[r2SCAN] Y2NiAg [Amm2], +4.5% shear strain between [001] and [100]: frequency of the lowest Γ-point optical mode (negative values denote imaginary frequencies) = 93.93 cm⁻¹
[PBEsol+SOC] SrCr2F6 [P-31m]: net magnetic moment μ = 0.89 Bohr magnetons per atom
[optB86b-vdW] HfW4S10 [C2/m, monoclinic]: calculated energy band gap = 0.00 eV
[PBEsol] ordered Sn0.25Si0.25Ge0.5 [P3m1, trigonal], pressure: 1.5 GPa: volume = 24.2 Å3/atom
[HISS+SOC] In2Al4AsPSb4 [Cm, monoclinic]: volume = 28.0 Å3/atom
[PBEsol] CaMg2Ag2 [I4/mmm, tetragonal]: D(E) averaged from about 0.2 eV below to about 0.2 eV above EF = 0.494 states/eV per atom, Hill shear modulus = 13.14 GPa, VRH Young's modulus = 36.16 GPa, elastic constant C11 = 51.48 GPa, elastic constant C12 = 46.04 GPa, elastic constant C13 = 41.06 GPa
[r²SCAN+rVV10] PtAgCu3 [Cm, monoclinic]: volume = 13.4 Å3/atom
[PBEsol] ordered Cd0.2Hg0.4Zn0.4Se [Imm2, orthorhombic]: Hill shear modulus = 18.68 GPa, VRH Young's modulus = 50.46 GPa, ν (Hill average) = 0.351, polycrystalline longitudinal sound velocity = 3.497 km/s, transverse elastic wave velocity in the polycrystal = 1.676 km/s, elastic-constant Debye temperature TD = 189.5 K
[r2SCAN] Ti3VCN [Imm2, orthorhombic]: a = 4.039 Å, length of lattice vector b = 4.221 Å, c-axis lattice parameter = 8.740 Å, crystallographic density Dx = 4.916 g/cm^3, average nearest-neighbor distance = 2.025 Å
[HISS] La3Y3Bi3Te2Se [Cm, monoclinic]: volume = 31.6 Å3/atom
[SOGGA11] tantalum arsenide [I4_1md, tetragonal], uniaxial strain ε = +1% along [001] (remark: without LO-TO splitting): top zone-centre optical mode = 241 cm⁻¹; vs observed: unstrained TaAs (non-centrosymmetric body-centred tetragonal, I41md): highest zone-centre phonon 260.9 cm⁻¹ (single crystal, 300 K, polarized Raman scattering)
[CHGNet 0.3.0 (machine-learned potential)] CaC2-type yttrium dicarbide, uniaxial strain ε = -1% along [110]: E_strain = 0.600 meV per atom, σ_uniaxial (tensile > 0) = -1.438 GPa
[HSE06] TiWSi2C4 [P3m1, trigonal]: D(E) averaged from about 0.2 eV below to about 0.2 eV above EF = 0.276 states/eV per atom
[PBEsol] LaPt4Zn [F-43m]: Drude ħω_p (rms average over x, y and z) = 3.828 eV, mean ρ0 × λ over crystal directions = 19.05 10⁻¹⁶ Ω m², ν (Hill average) = 0.378, polycrystalline longitudinal sound velocity = 3.977 km/s, transverse elastic wave velocity in the polycrystal = 1.761 km/s, elastic-constant Debye temperature TD = 225.9 K
[r2SCAN] Hf2NbCN2 [I4/mmm]: bulk resistivity × MFP, c direction = 31.43 10⁻¹⁶ Ω m²
[r²SCAN+SOC] V8Pt [I4/mmm, tetragonal]: volume = 13.4 Å3/atom